Simulation summary

formula; space group; system; lab value; method; atomic volume [Å^3/atom]
CsBrF₂; Pnnm; -; -; PET-MAD-S 1.6 (machine-learned potential); 27.9
PtAg₂; I4/mmm; -; -; r²SCAN; 16.4
TiAg; P3̄m1; superlattice period 2 + 2; TiAg (P4/mmm): volume = 17.17 Å³/atom (diffraction); GGA-PBEsol; 16.7
SbAsS₂F₂; Pmn2₁; -; -; SCAN+rVV10; 17.3
ordered K₂NaAs₀.₅Sb₀.₅; P6̄m2; -; -; GAM; 37.9
Au₂Cu₂SnSb; I4mm; ε_biax = +1% in the (001) plane; -; r²SCAN; 18.6
beryllium sulphide; P4₂/mnm; -; -; GGA-PBEsol; 14.9
ZnNiSb₂; P3̄m1; -; -; vdW-DF3-opt2; 19.8
Ti₄AlBi; C2/m; -; -; GGA-PBEsol; 17.5
ordered Mg₀.₂Cd₀.₈S₀.₆Te₀.₄; R3m; -; -; MACE-MPA-0 (machine-learned potential); 30.0
ScZrSnC; P6̄m2; -; -; HSE; 18.0
Mg₂ZnS₂Te; Cmc2₁; -; -; MS-B86bl; 25.2
ThSi2-type yttrium disilicide; -; -; YSi2 (P6/mmm): volume = 17.71 Å³/atom (diffraction); r2SCAN+D3(BJ)-ATM+SOC; 18.9
cubic WSnO₄; -; -; WSnO4 (Pnna): volume = 13.65 Å³/atom (diffraction); r2SCAN+rVV10; 15.7
SrRhSn; P4/nmm; +3% uniaxial strain along [110]; -; rev-vdW-DF2; 26.7
LuSeO₃F; P2₁/m; -; -; SevenNet-l3i5 (machine-learned potential); 16.2
AlBN₂; R3m; at 6 GPa; -; SevenNet-l3i5 (machine-learned potential); 8.1
HfMo₃S₅Te₃; P3m1; -; -; r2SCAN+D3(BJ); 21.1
Hf₄InB₂P; P6̄m2; -; -; GGA-PBEsol; 17.1
ordered BeMg₀.₅Cd₀.₅Se₂; I4̄; -; -; LDA; 20.8
Cs2POF5; I4mm; -; -; SevenNet-l3i5 (machine-learned potential); 20.5
RbYS2; R3m; -; RbYS2 (R-3m): volume = 26.95 Å³/atom (302 K, diffraction); GGA-PBEsol; 26.6
chalcopyrite magnesium germanium phosphide; -; +1.6% [001] uniaxial strain; -; r²SCAN; 22.2
BeInAlSe4; I-4; -; -; r²SCAN; 24.3